| Formula | Space group | System | Method | Remark | Result | experiment |
|---|---|---|---|---|---|---|
| Cu2HfWO6 | R-3, #148 | - | PET-MAD-S 1.6 (machine-learned potential) | - | average volume per atom 11.1 Å³ per atom | - |
| SnCd2Se3 | I4/mmm, #139 | - | GGA-PBEsol | - | mean density of states in a window of roughly ±0.2 eV centred on EF 0.212 states/eV per atom | - |
| Ru2Ni | P4/nmm | -1% biaxial strain in the (100) plane | r²SCAN | - | lattice parameter c 10.69 Å; density ρ 11.58 g/cm^3; mean nearest-neighbour (NN) spacing 2.539 Å; distance from nickel to the closest atom in its first coordination shell 2.445 Å; distance from nickel to the furthest atom in its first coordination sphere 2.668 Å; out-of-plane strain normal to (100) 0.685 % | - |
| tetragonal CaO2 | I4/mmm | - | PBE+D3(BJ) | without LO-TO splitting | highest optical phonon frequency at Γ 891 1/cm | - |
| CaF2-type CoSi2 | - | - | GGA-PBE | - | elastic tensor component C44 84.86 GPa | C44 = 84 GPa (single crystal, 298 K, ultrasonic) |
| KLiTi4O8 | F-43m | - | MACE-MPA-0 (machine-learned potential) | - | lowest ω_opt(Γ) (< 0 if imaginary) 115.7 1/cm | - |
| ordered Ti0.5Zr0.5N | P-6m2, #187 | +2% isotropic strain within the (10-10) plane | LDA | - | lattice parameter c 5.331 Å; density ρ 6.502 g/cm^3; mean nearest-neighbour (NN) spacing 2.156 Å; distance from titanium to the closest atom in its first coordination shell 2.132 Å; distance from titanium to the furthest atom in its first coordination sphere 2.177 Å; out-of-plane strain normal to (10-10) -1.107 % | - |
| Zr2TiN3 | C2/m, #12 | - | r2SCAN+rVV10 | doubtful: it includes the strain energy of another functional's geometry | energy relative to the P21/m ordering -3.584 meV atom⁻¹ | - |
| wurtz-stannite Li2CdSnS4 | - | +2.4% isotropic strain within the (001) plane | r²SCAN | - | static dielectric constant κ 7.8 | - |
| YInN2 | Cm, #8 | +3.6% biaxial strain in (010), no Poisson relaxation | GGA-PBEsol | - | mean nearest-neighbour (NN) spacing 2.385 Å; distance from yttrium to the closest atom in its first coordination shell 2.393 Å; distance from yttrium to the furthest atom in its first coordination sphere 2.537 Å | - |
| Sr2LaNbO6 | P4/mmm, #123 | - | WC | doubtful: it includes the strain energy of another functional's geometry | E_f -2.73 eV atom⁻¹ | - |
| Sr2GeMnO6 | P-3m1, #164 | - | SevenNet-l3i5 (machine-learned potential) | not the ground state | average volume per atom 13.2 Å³ per atom | - |
| CoFe | Amm2, #38 | uniaxial strain ε = -1% along [001] | GGA-PBE | - | net magnetic moment μ 2.18 μ_B/atom | unstrained CoFe (ordered CsCl type, Pm-3m): saturation moment per atom = 2.5 μB (298 K, atomically ordered, approximate value) |
| ordered Ga0.25Al0.75N | P-43m, #215 | +2% biaxial strain in (001), no Poisson relaxation | GGA-PBEsol | - | theoretical electronic band gap 2.90 eV | Ga0.25Al0.75N (alloy, wurtzite, P63mc): band gap = 5.25 eV (film, 300 K, deep-UV photoluminescence) |
| CuPt-ordered In0.5Ga0.5P | R3m, #160 | +3% isotropic strain within the (0001) plane | GGA-PBEsol | - | out-of-plane strain normal to (0001) -1.542 % | - |
| α-Cd3TeO6 | - | -1.5% isotropic strain within the (010) plane | GGA-PBEsol | - | me* 0.17 mₑ | - |